Simulation summary

- orthorhombic La$_{2}$Y$_{2}$O$_{4}$TeSe in Amm2, orthorhombic, -1% biaxial strain in the (001) plane: r2SCAN+SOC theoretical smallest direct gap 2.501 eV
- TiTaCSi in Pmm2: vdW-DF2 volume 14.9 Å³/atom
- triclinic ordered InAl$_{0.5}$Ga$_{0.5}$BAs$_{3}$ in P1, triclinic: PET-OMat-S (machine-learned potential) lowest optical phonon at the zone centre (negative if imaginary) 58.96 cm⁻¹
- monoclinic LaYMo$_{2}$N$_{6}$ in Pm, monoclinic, +2.4% uniaxial strain along [001]: HSE06 theoretical smallest direct gap 2.175 eV
- monoclinic SnPtS$_{3}$Se in C2/m, monoclinic: PET-OMAD-S (machine-learned potential) (remark: without LO-TO splitting) top optical phonon 319 cm-1
- tetragonal Rb$_{2}$WOCl$_{5}$ in I4mm, tetragonal, +1.5% uniaxial strain along [001]: PBEsol volume 26.4 Å³/atom
- orthorhombic BN in Fmm2, orthorhombic, +3% shear strain between [100] and [010]: GW (G₀W₀@HSE06) theoretical smallest direct gap 6.806 eV; vs expt.: BN (hexagonal (layered), P63/mmc): smallest direct gap = 6.42 eV (film, 300 K, photocurrent excitation spectroscopy)
- tetragonal CdSiN$_{2}$ in I-42d, tetragonal, at 6 GPa: BLYP+D3(BJ) volume 11.6 Å³/atom
- tetragonal Ba$_{2}$TaSnO$_{6}$ in P4/mmm, tetragonal, -0.75% uniaxial strain along [110]: TM volume 14.5 Å³/atom
- monoclinic ordered Ga$_{0.25}$Al$_{0.75}$N in C2/m, monoclinic: HSE06 theoretical band gap 4.64 eV; vs expt.: Ga0.25Al0.75N (alloy, P63mc): band gap = 5.2 eV (film, doped, 295 K, photoluminescence)
- tetragonal TaIrRhIn in I-4m2, tetragonal, on the lattice of ZrIrRhIn: HSE12s theoretical band gap 0.00 eV
- monoclinic Cs$_{2}$Ag$_{2}$HfSe$_{2}$S$_{2}$ in C2, monoclinic: r2SCAN mean electron mass 0.36 m_e
- orthorhombic Mg$_{2}$TaN$_{3}$ in Cmc2$_{1}$, orthorhombic: r2SCAN lattice constant a 10.12 Å, lattice constant b 5.941 Å, lattice constant c 5.257 Å, density 5.705 g/cm³, mean distance to the nearest neighbour 1.974 Å, mean distance from Ta to its 4 nearest neighbours 1.947 Å
- monoclinic ordered Ba$_{2}$Si$_{0.5}$Ge$_{0.5}$S$_{2}$Se$_{2}$ in Pm, monoclinic, +0.75% uniaxial strain along [010]: MACE-MPA-0 (machine-learned potential) energy relative to the unstrained cell 0.229 meV/atom, uniaxial stress, positive in tension 0.319 GPa
- Au2AgPd2Sn in P-4m2: PET-OMat-S (machine-learned potential) energy of formation -0.03 eV/atom
- tetragonal LaRhP in I4$_{1}$md, tetragonal, -0.8% uniaxial strain along [110]: PBEsol lowest optical phonon at the zone centre (negative if imaginary) 85.30 cm⁻¹
- PbN3Cl in P2_1/m: HSE06 theoretical smallest direct gap 3.866 eV
- V8Au in I4/mmm, -1% biaxial strain in the (001) plane: HSE12 volume 13.3 Å³/atom
- tetragonal Pt$_{4}$Ag in I4/m, tetragonal, on the lattice of Pt4Cu: r2SCAN lowest optical phonon at the zone centre (negative if imaginary) 120.4 cm⁻¹
- tetragonal YPtAu$_{2}$ in P4/mmm, tetragonal: optB86b-vdW energy of formation -0.70 eV/atom
- tetragonal Si$_{2}$CGe in I-42d, tetragonal, -2.25% biaxial strain in the (001) plane: PBEsol on HSE06 bands with spin–orbit coupling electron mobility at 300 K (mean over directions) 3125 cm²/(V s), electron mobility at 300 K (in the strained plane, on average) 3095 cm²/(V s), electron mobility at 300 K (normal to the strained plane) 3186 cm²/(V s), hole mobility at 300 K (mean over directions) 105.7 cm²/(V s), hole mobility at 300 K (in the strained plane, on average) 105.0 cm²/(V s), hole mobility at 300 K (normal to the strained plane) 106.9 cm²/(V s)
- orthorhombic ordered Ge$_{0.25}$Sn$_{0.5}$Si$_{0.25}$O$_{2}$ in Cmm2, orthorhombic: r2SCAN (remark: without LO-TO splitting) top optical phonon 844 cm-1
- trigonal Cu$_{3}$Ir$_{4}$Ga$_{2}$ in P-3m1, trigonal: r2SCAN density 15.36 g/cm³, mean distance to the nearest neighbour 2.529 Å, lattice constant a 4.201 Å, lattice constant c 7.776 Å, mean distance from the Ga site to its 8 nearest neighbours 2.558 Å
- monoclinic BaWAs$_{3}$ in C2/m, monoclinic: TPSS (remark: doubtful: it includes the strain energy of another functional's geometry) energy of formation -0.25 eV/atom